Calculated properties

crystal	symmetry	case	method	computed minimum vertical band gap [eV]	experimental value
wolframite InTaO4	-	-	HSE06@PBE	5.664	-
gamma-P3N5	Imm2	(100) surface, 5.2 Å film	r2SCAN meta-GGA	1.633	-
(001)-oriented α-cristobalite GeO2 surface	P4_12_12	7.2 Å slab	DFT (PBEsol)	2.200	bulk GeO2 (rutile, P42/mnm): band gap = 4.6 eV
Ge2STe	Cm	-	DFT (PBE)	0.723	-
HfSSe	C2/m	sheet, 2 layers	DFT-LDA	0.442	-
(110)-oriented tetragonal AgGaS2 surface	-	10.0 Å slab	PBE+D3(BJ)	1.941	bulk AgGaS2 (chalcopyrite, I-42d): band gap = 2.63 eV (direct)
NaBiO2	C2/c	-	PBE+D3	1.194	-
Hf2Sn2Se3S5	Cm	isolated sheet, thickness 1 layer	HSEsol	0.774	-
(100)-oriented monoclinic AlNbO4 surface	-	5.8 Å slab	r2SCAN meta-GGA	4.321	-
Ag2HgSiTe4	I-42m	(100) surface, 12.6 Å film	HSEsol	1.515	-
(0001)-oriented α-quartz SiO2 surface	P3_221	9.1 Å slab	DFT-LDA	3.611	bulk SiO2 (P42/mnm): optical gap = 8.75 eV (single crystal, 290 K, optical absorption threshold)
In2TeSe	P3m1	isolated sheet, 2-layer-thick film	HSE06@PBE	1.394	-